Simulation summary

rhombohedral CsRhS2 (R3m)
functional: PBEsol
enthalpy of formation: -0.80 eV/atom

monoclinic RbIn2GaI4 (P2/m)
functional: PET-OMat-S (machine-learned potential)
frequency of the lowest Γ-point optical mode (negative values denote imaginary frequencies): -31.48 cm^-1

trigonal Y2Hf3N4 (P-3m1)
functional: HSE06
enthalpy of formation: -1.66 eV/atom

cubic Ag2Se (Pn-3m)
functional: HSE06
Poisson's ratio from the Hill-averaged bulk and shear moduli: 0.484
polycrystalline longitudinal elastic wave velocity vl: 2.659 km/s
shear sound speed (polycrystalline): 0.468 km/s
elastic-constant Debye temperature TD: 50.81 K
lab value: Ag2Se (P212121): Debye temperature 141 K (298 K)

trigonal Li2TcF6 (P-3m1)
functional: PBEsol
enthalpy of formation: -2.34 eV/atom

trigonal InSiTe3 (P-31m), +4.5% [11-20]/[1-100] shear strain
functional: HSE03
calculated Eg: 0.71 eV

1T-NbSe2
functional: r2SCAN+D3(BJ)
average volume per atom: 21.9 Å³ per atom
lab value: NbSe2 (P-6m2): volume 22.24 Å³/atom (diffraction)

tetragonal Ni4Cu3Zn (I4/mmm), under biaxial strain of -2.4% in the (100) plane, other dimensions fixed
functional: r2SCAN
mean in-plane stress σ∥ (positive = tensile): -12.47 GPa

MgZn5S4Te2 (R3)
functional: HSE06
calculated minimum direct band gap: 2.445 eV
median photon energy hν for optical transitions: 6.723 eV

FeIn3 (P42/mnm)
functional: SevenNet-0 (machine-learned potential)
remark: doubtful: it relaxed to a cell whose proportions differ from the given one's by over 8%
enthalpy of formation: 0.00 eV/atom

tetragonal Co2B (I4/mcm)
functional: PBEsol
net magnetization: 0.59 μB per atom
lab value: net moment 0.54 μB/atom (at a low temperature, by magnetometry, on a single crystal)

cubic KNbO3 (Pm-3m), -1% uniaxial deformation along [001]
functional: r2SCAN
calculated Eg: 1.92 eV